Computed values

TaNbP₂ (space group Imm2) by DFT (r2SCAN) => unit-cell parameter a 3.324 Å, b-axis length 3.336 Å, unit-cell edge length c 11.43 Å
Sc₂TiSiO₇(010) (space group Cm), 4.3 Å film by DFT (PBE) (remark: doubtful: it includes the strain energy of another functional's geometry) => surface energy γ 1.34 J m⁻²
rutile-type CrO₂(100), 11.0 Å film by DFT (PBE) => E_vac − EF 5.90 eV
BiSbSe2Te (space group R-3m) by SevenNet-l3i5+D3(BJ) (machine-learned potential) => elastic stiffness coefficient c44 21.92 GPa, Poisson's ratio (Hill) 0.290
IrSn₂(111) (space group Fm3̄m), 11.0 Å film by DFT (LDA) => E_vac − EF 4.53 eV
Cd2ZnSSe2 (space group I-4m2), (100) surface, 8.4 Å film by HSE06@PBE => ionization potential (IP) 6.34 eV
BiSb₃Se₂TeS₃, atomically thin sheet by HSE06@PBE (remark: doubtful) => ionization potential (IP) 5.47 eV
cubic SrTiO3 (space group Pm-3m) by DFT (LDA) => cell volume per atom 11.5 Å^3/atom; vs measured: volume 11.91 Å³/atom (diffraction)